Simulation summary

hybrid DFT (HSE06) predicts that a (110) slab of In4Se3 [Pnnm, orthorhombic] (slab thickness = 9.3 Å) (remark: doubtful: the step to a band edge, which was taken from another method's bands, may not hold here) has an ionization energy of 4.7 eV.

DFT (PBE) predicts that a (11-20) slab of ordered Hf0.5Zr0.5 [P-6m2, hexagonal] (slab thickness = 8.0 Å) has a calculated band gap of 0.0 eV.

DFT (PBE) gives a (11-20) slab of CaZn2As2 [P-3m1, trigonal] (slab thickness = 8.4 Å) a surface formation energy of 0.6 J/m^2.

DFT (PBEsol) predicts that rock-salt PbTe has a ΔH_f of -0.4 eV/atom. When it is measured, the formation enthalpy is -68.6 kJ/mol (altaite, 298.15 K).

DFT (PBEsol) predicts that a (110) slab of full-Heusler TiFe2Sn (slab thickness = 4.2 Å) (remark: doubtful) has a D(E) averaged from about 0.2 eV below to about 0.2 eV above E_F of 1.274 states/eV per atom, a spin polarization around the Fermi energy of -45.80 % and a largest on-site spin moment of 1.401 μB.

DFT (PBEsol) gives Si on the Ga site (Si_Ga) (site 2 of 4) in ordered GaP0.25As0.75 [Cm, monoclinic] (25% Si-doped) a calculated largest spacing between adjacent energy levels near the Fermi level of 0.292 eV and a calculated occupied-unoccupied gap of 0.000 eV. As measured, GaP0.25As0.75 (alloy, F-43m) has a band gap of 1.72 eV (film, photoluminescence).

DFT (r2SCAN) gives a (10-10) slab of KSnAs [P63mc, hexagonal] (slab thickness = 7.1 Å) an E_vac − E_CBM of 2.7 eV.

hybrid DFT (HSE06) predicts that a (11-20) slab of ordered PbS0.5Se0.5 [P3m1, trigonal] (slab thickness = 8.4 Å) has an E_vac − E_CBM of 3.4 eV.

DFT (PBEsol) predicts that the neutral O interstitial (O_i) in NaLiAsPN4 [I-4, tetragonal] (32-atom supercell) has a largest atomic shift in the host crystal of 0.513 angstrom.

DFT (PBEsol) gives TaVN2 [P321, trigonal] a D(E) averaged from about 0.4 eV below to about 0.4 eV above E_F of 0.238 states/eV per atom.

DFT-LDA predicts that a sheet of alpha-HgI2 [P42/nmc] (3 layers) has an E_vac − E_CBM of 4.9 eV.

PBEsol+D3(BJ) predicts that a (110) slab of orthorhombic tridymite (SiO2) [C2221, orthorhombic] (slab thickness = 13.0 Å) (remark: doubtful: it includes the strain energy of another functional's geometry) has a surface formation energy of 1.7 J/m^2. In the lab, SiO2 (phase not stated) shows a mean surface energy of 0.287 J/m².

WC gives NbMo [Cmmm, orthorhombic] a D(E) averaged from about 0.2 eV below to about 0.2 eV above E_F of 0.627 states/eV per atom and a mean magnitude of the group velocity on the Fermi surface of 7.506 10⁵ m/s.

DFT (PBE) gives a neutral Al vacancy (V_Al) (next to 8 Al, 1 Nb and 3 Ti) in TiNbAl6 [C2/m, monoclinic] (24-atom supercell) a D(E) averaged from about 0.4 eV below to about 0.4 eV above E_F of 0.488 states/eV per atom.

DFT (PBE) gives a (001) slab of rock-salt CsI (slab thickness = 15.3 Å) an E_vac − E_CBM of 1.6 eV. Experiment gives CsI (Pm-3m) an electron affinity of 0.1 eV.

DFT (PBEsol) predicts that a (010) slab of CoFe [Imma, orthorhombic] (slab thickness = 5.9 Å) has a calculated band gap of 0.0 eV. In experiments on bulk CoFe (phase not stated), the band gap is 0 eV (metallic, no gap).

PW91 predicts that cubic SrTiO3 [Pm-3m, cubic] has a calculated largest spacing between adjacent energy levels near the Fermi level of 1.774 eV and a calculated occupied-unoccupied gap of 1.774 eV. As measured, it has a band gap of 3.25 eV (perovskite, ellipsometry).

DFT (PBE) predicts that BaZrO3 [Imma, orthorhombic] has a V/N of 15 Å³ per atom. When BaZrO3 (Pm-3m) is measured, the volume is 14.73 Å³/atom (diffraction).

vdW-DF-C09 predicts that KNaZn2F6 [Fm-3m] has a Debye temperature from elastic constants of 445.4 K.

hybrid DFT (HSE06) predicts that a (110) slab of tetragonal SiS2 [I-42d, tetragonal] (slab thickness = 9.5 Å) has an ionization energy of 7.5 eV.

DFT (PBE) predicts that Hf2Ti5N7 [C2/m, monoclinic] (remark: doubtful: it includes the strain energy of another functional's geometry) has a ΔH_f of -1.7 eV/atom.

HSE06@PBE predicts that a neutral Cl-on-Br antisite defect (Cl_Br) in K3Cl2Br [P-3m1, trigonal] (36-atom supercell) has a calculated largest spacing between adjacent energy levels near the Fermi level of 5.677 eV and a calculated occupied-unoccupied gap of 5.677 eV.

DFT (PBEsol) predicts that Hg substituting for Ga in Cr3Ga [Pm-3n] (25% Hg) has a D(E) averaged from about 0.4 eV below to about 0.4 eV above E_F of 0.761 states/eV per atom.

DFT-LDA predicts that a neutral Mg vacancy (V_Mg) in CaMg3O8 [R-3, rhombohedral] (24-atom supercell) has an average outward movement of the atoms coordinating the defect site of 0.143 angstrom and a largest atomic shift in the host crystal of 0.407 angstrom.